At the HSE06@PBE level, La$_2$YLuO$_6$ [P3m1, #156] (remark: doubtful) shows a calculated energy gap of 5.57 eV.

At the PBE level, NiS$_3$ [Pmmm, #47] (remark: doubtful) shows an average band velocity magnitude at E$_F$ of 6.333 10⁵ m/s.

At the HSE06@PBE level, SnGe3Si2N8 [Pm] (-1.5% uniaxial strain along [100], other dimensions held) shows a calculated energy gap of 3.65 eV.

At the PBEsol level, CaCdHg$_6$S$_8$ [P-42m, #111] (at 4 GPa) shows an average electron effective mass of 0.06 m_e.

According to CHGNet 0.3.0 (machine-learned potential), fluorite-type AuIn$_2$ has a compression modulus of 41 GPa.

At the HSE06 level, stannic oxide [P6$_2$22, #180] shows a calculated min. direct gap of 3.743 eV. When SnO2 (P42/mnm) is measured, the band gap is 3.7 eV (n-type).

According to GW (G₀W₀@PBE), cubic perovskite BZO has a calculated energy gap of 4.61 eV. Experimentally, BaZrO3 (Pm-3m) has a band gap of 4.93 eV (powder, diffuse reflectance).

At the PBE level, Ti$_3$VO$_8$ [Immm, #71] (-0.5% uniaxial strain along [010]) shows a max. atomic spin moment m$_s$ of 0.879 μ_B, a total energy per atom referenced to zero strain of 0.371 meV/atom and a σ (uniaxial, tension positive) of -1.926 GPa.